DFT results

compound & symmetry & system & expt. & method & remark & result \\
\hline
Rh$_3$CoAl$_4$ & P4/mmm & - & - & optB86b-vdW & - & DOS within ~0.4 eV of E$_F$ 0.318 states/eV per atom; DOS spin polarization near E$_F$ 6.91 %; highest spin moment of any atom 0.320 μ_B \\
δ-TaNO & - & - & TaNO (P21/c): volume = 10.66 Å³/atom (diffraction) & SevenNet-l3i5 (machine-learned potential) & - & volume 13.3 Å³ per atom \\
L12 Co$_3$Pd(111) surface & - & 8.3-Å-thick slab & - & v2-sregTM & - & net magnetization 1.47 Bohr magnetons per atom \\
Ag$_2$SnTe$_3$ & Fdd2 & Bi atom occupying a Te lattice site (Bi$_{Te}$) (site 1 of 3), 1-in-12 replacement & - & TM & doubtful: it includes the strain energy of another functional's geometry & substitution energy 0.65 eV \\
Cs$_2$NaFeH$_6$(11-20) surface & P-3m1 & 12.3-Å-thick slab & - & HSEsol & doubtful: this k-mesh is coarse for a metal & IP 3.61 eV \\
AgCu9 & Pmmm & (110) surface, 6.3 Å film & - & r2SCAN & doubtful & workfunction 4.76 eV \\
Cr2WMoN4 & P3m1 & Sn substituting for Cr (site 2 of 4), 25% Sn & - & HSE06 & - & DOS within ~0.4 eV of E$_F$ 0.244 states/eV per atom; DOS spin polarization near E$_F$ -19.87 %; net magnetic moment of the simulation cell (spin only) 7.915 μ_B; highest spin moment of any atom 2.527 μ_B \\
YCo$_2$Si$_2$(100) surface & I4/mmm & 7.7-Å-thick slab & - & PET-OMat-S (machine-learned potential) & - & surface energy σ 2.02 J m⁻² \\
PdAgTl2Cl6 & Fm-3m & neutral Tl vacancy, 40-atom cell, from the pure elements & - & PET-OMat-S (machine-learned potential) & - & E$_{form}$ 1.88 eV \\
HfZrTi$_3$N$_5$ & I4mm & neutral antisite Ti on the Hf sublattice (Ti$_{Hf}$), periodic cell with 50 atoms & - & PBEsol & - & DOS within ~0.4 eV of E$_F$ 0.412 states/eV per atom \\
Ca$_4$PtAu & C2/c & - & - & HSE06 & doubtful: it includes the strain energy of another functional's geometry & formation enthalpy -0.66 eV per atom \\
ordered Ta$_{0.25}$Nb$_{0.75}$Pt$_3$ & Fmm2 & - & - & PET-OMat-S (machine-learned potential) & - & volume 15.9 Å³ per atom \\